DFT results

Calculations on SrPtSn3 (I4mm) (wavelength: 827, thickness: 10) with r2SCAN, from the optical spectrum yield an intraband plasma energy ħω_p of 4.24 eV.

Calculations on CdSb2 (cadmium antimonide) (I4_122, tetragonal) with r2SCAN+rVV10 yield a magnetic moment of 0.00 Bohr magnetons per atom.

Calculations on a (10-1) slab of double perovskite Y2NiMnO6 with r2SCAN+U yield a surface energy σ of 1.67 J m-2.

With DFT (r2SCAN), we obtain for the Fe-Ir compound Fe13Ir3 (Pm-3m, cubic) a crystal density of 10.86 g/cm³, a formation energy ΔEcp relative to the most competing phases of 0 meV atom⁻¹, a crystal binding energy relative to isolated atoms of 5.26 eV atom⁻¹ and a total density of states (TDOS) at EF of 0.36 per eV per atom.

With Boltzmann equation in PET-MAD, on a structure that the potential relaxed and DFT didn't, we obtain for AgGaSe2 (I-42d) (temperature: 300, grain: 20) a relative coherence contribution to the lattice thermal conductivity at room temperature (BTE, machine-learned potential) of 13.04 %, a Γ_4ph/Γ_total of heat-carrying modes (300 K, BTE, ML potential) of 27.9 %, a cutoff MFP giving half of the total lattice thermal conductivity at room temperature by the BTE with a machine-learned force field of 10.0 nm, an aa component of the lattice thermal conductivity tensor at room temperature (phonon Boltzmann equation, ML interatomic potential) of 0.95 W m-1 K-1, a κ_lat along the b axis at room temperature from the phonon Boltzmann equation with a machine-learned potential of 0.95 W m-1 K-1 and a c-axis κ_lat at room temperature from Boltzmann transport with a machine-learned force field of 0.83 W m-1 K-1. Experiment gives it a thermal conductivity of 1.1 W/(m K) (single crystal, in the basal plane) and a thermal conductivity of 1 W/(m K) (single crystal, along c).

Calculations on CdSnGeAsP (P1, triclinic) with HSEsol yield a crystal density of 5.84 g/cm³.

With DFT (r2SCAN), we obtain for NiAs-type TiSb (remark: the magnetic order is undecided) a largest local moment of 0.31 μ_B, a magnetisation μ0M of 0.00 T, an absolute DOS spin polarization at EF of 0.00 % and an energy gain of the FM state over the most stable alternative spin configuration of -2 meV per magnetic atom.

Calculations on the In-Sn-Bi compound In2SnBi2 (C2/m, monoclinic) with r2SCAN+rVV10, with independent particles yield an extinction coefficient k of the film at 193 nm of 1.93 and a thin-film refractive index (n) at λ = 193 nm of 0.33.

With r2SCAN, of the electrons alone, at long wavelengths, we obtain for ScGaO3 (scandium gallium oxide) (Pna2_1, orthorhombic) a refractive index anisotropy (Δn) of 0.050 and a refractive index of 2.000.

Calculations on a (111) slab of fluorite ThO2 with DFT (r2SCAN) yield a surface energy σ of 0.97 J m-2.

Calculations on ZrSeS (P3m1, trigonal) (temperature: 300) with HSE06+D3 yield a HSE06 BTE lattice thermal conductivity κL in the best-conducting direction at room temperature of 13.81 W m-1 K-1, a mean lattice contribution to the thermal conductivity at room temperature with all elements monoisotopic (Boltzmann equation, HSE06) of 10.91 W m-1 K-1, a proportion of heat-carrying phonon scattering due to 4-phonon interactions at room temperature (Peierls-Boltzmann equation, HSE06 hybrid functional) of 5.7 %, a thermal-conductivity-weighted median phonon mean free path at room temperature from HSE06 BTE calculations of 58.7 nm, a κL along a at room temperature (HSE06, BTE) of 13.81 W m-1 K-1 and a lattice contribution to the thermal conductivity along b at room temperature (Boltzmann transport, HSE06 hybrid functional) of 13.81 W m-1 K-1.

Calculations on the Ba-Ca-Sn compound BaCaSn (Pnma, orthorhombic) with DFT (r2SCAN) yield an ε_elec from r2SCAN of 14.15.

With Boltzmann equation in the hybrid HSE06+D3, we obtain for Si2Se (Cmcm, orthorhombic) (temperature: 300) an orientationally averaged κph at room temperature from the BTE with HSE06 force constants of 18.86 W m-1 K-1, a lattice thermal conductivity along the least conductive direction at room temperature (BTE, HSE06) of 2.32 W m-1 K-1, a lattice thermal conductivity anisotropy ratio κ_max/κ_min at room temperature (BTE, HSE06) of 11.76, a mean relative phonon linewidth at room temperature (BTE, HSE06) of 0.69 % and a relative coherence contribution to the lattice thermal conductivity at room temperature (BTE, HSE06) of 0.35 %.

With r2SCAN+rVV10, we obtain for cubic Ti2C a crystal density of 4.50 g/cm³, a formation energy ΔEcp relative to the most competing phases of 8 meV atom⁻¹, a crystal binding energy relative to isolated atoms of 6.61 eV atom⁻¹ and a total density of states (TDOS) at EF of 0.38 per eV per atom.

Calculations on Cu2ZnSnTe2S2 (C2, monoclinic) with r2SCAN+rVV10 yield a magnetic moment of 0.00 Bohr magnetons per atom.

Calculations on B2 TiCo (Pm-3m, cubic) with DFT (r2SCAN) yield a second-largest principal plasma energy ħω_p as a fraction of the largest of 1, a flat-surface absorptance averaged over the solar spectrum of 49 %, a visible light transmittance of a film 10 nm thick of 21 %, a −ε1/ε2 at 633 nm of 0.00, a reflectance R at λ = 633 nm of 47 % and a reflectance contrast between polarisations at 633 nm of 0 points.

Calculations on the (100) surface of Hf3Si2 (P4/mbm) with DFT (r2SCAN) yield a workfunction of 3.75 eV.

With DFT (r2SCAN), we obtain for a (111) slab of Sr-Pt-In compound Sr2Pt4In3 (Cmce, orthorhombic) a surface energy σ of 0.93 J m-2.

With r2SCAN+rVV10, we obtain for HfTa2Te6 (hafnium tantalum telluride) (C2/m, monoclinic) a ħω_p,a of 2.08 eV, a b-axis plasma frequency of 2.69 eV, a c-axis plasma energy ħω_p of 0.78 eV and an ωp (maximum over directions) of 2.69 eV.

With DFT (r2SCAN), we obtain for a (312) slab of Ti4GeSi7 (I2_12_12_1, orthorhombic) a surface energy σ of 1.76 J m-2.

Calculations on Ho6WO12 (holmium tungsten oxide) (R-3, rhombohedral) with hybrid DFT (HSE06) yield a volume of 13.2 Å³/atom. In the lab, it shows a volume of 13.48 Å³/atom (diffraction).

Calculations on a (110) slab of Sc4O (scandium oxide) (Cmce, orthorhombic) with r2SCAN+rVV10 yield a surface energy σ of 1.53 J m-2.

With Boltzmann equation in r2SCAN, we obtain for RbPt2Se3 (R-3m) an off-diagonal share of the lattice thermal conductivity at room temperature from r2SCAN Boltzmann transport of 4.85 %, a κL anisotropy (max/min) at room temperature from the r²SCAN phonon BTE of 7.24, a smallest principal value of the lattice thermal conductivity tensor at room temperature from the Boltzmann transport equation with r²SCAN of 0.45 W m-1 K-1, a mean fractional phonon linewidth ⟨Γ/ω⟩ at room temperature from r²SCAN of 1.0 % and a mean phonon thermal conductivity at room temperature calculated with the r2SCAN functional of 2.31 W m-1 K-1.

With perturbation theory (r2SCAN), we obtain for chalcopyrite CdSiAs2 (I-42d, tetragonal) a high-frequency dielectric constant ε∞ used in the AMSET calculation of 11.4.

Calculations on the (111) surface of Sr2Ge (Fm-3m) with DFT (r2SCAN) yield a surface energy σ of 0.44 J m-2.

Calculations on the La-Pd-Cu compound LaPd8Cu4 (I4/mmm, tetragonal) with DFT (r2SCAN) yield a volume of 15.2 Å³/atom.

With hybrid DFT (HSE06), we obtain for AgAlTe2 (silver aluminum telluride) (P-4m2, tetragonal) (temperature: 300) a HSE06 BTE lattice thermal conductivity κL in the best-conducting direction at room temperature of 3.42 W m-1 K-1, a mean lattice contribution to the thermal conductivity at room temperature with all elements monoisotopic (Boltzmann equation, HSE06) of 3.10 W m-1 K-1, a proportion of heat-carrying phonon scattering due to 4-phonon interactions at room temperature (Peierls-Boltzmann equation, HSE06 hybrid functional) of 23.4 %, a thermal-conductivity-weighted median phonon mean free path at room temperature from HSE06 BTE calculations of 32.8 nm, a κL along a at room temperature (HSE06, BTE) of 3.42 W m-1 K-1 and a lattice contribution to the thermal conductivity along b at room temperature (Boltzmann transport, HSE06 hybrid functional) of 3.42 W m-1 K-1.

Calculations on Y10Sn3Te3 (yttrium tin telluride) (P-62m, hexagonal) with r2SCAN+rVV10 yield a crystal density of 6.13 g/cm³, a formation energy ΔEcp relative to the most competing phases of 28 meV atom⁻¹, a crystal binding energy relative to isolated atoms of 4.86 eV atom⁻¹ and a total density of states (TDOS) at EF of 0.55 per eV per atom.

Calculations on KZrSnF7 (Pnma) with PBE0 (remark: without LO-TO splitting) yield a maximum zone-center phonon frequency (no LO-TO splitting) of 580 cm^-1.

Calculations on the La-Al compound La3Al2 (Immm, orthorhombic) with DFT (r2SCAN) yield an enthalpy of formation of -0.37 eV atom⁻¹.

With r2SCAN+rVV10, we obtain for the Ba-Bi compound Ba2Bi3 (Immm, orthorhombic) a volume of 38.5 Å³/atom. When it is measured, the volume is 38.43 Å³/atom (293 K, diffraction).

Calculations on Y2Ir2Ge (yttrium iridium germanide) (C2/c, monoclinic) with the Boltzmann equation for a metal (on r2SCAN's electron-phonon coupling, with PBEsol's spin-orbit correction) yield a r2SCAN electron mean free path at room temperature, including any spin-orbit correction of 2.1 nm, a ρph(300 K) from r2SCAN with any SOC correction of 149.15 μΩ·cm, an electrical resistivity of a square nanowire 8 nm wide at room temperature (r2SCAN, with any SOC correction) of 143.9 μΩ·cm, a r2SCAN Drude scattering time τ of electrons at room temperature, including any SOC correction of 6.5 fs, a ρ_max/ρ_min over crystal directions of 2.52 and a phonon-limited electrical resistivity at room temperature in the lowest-resistivity direction of 96.50 μΩ·cm.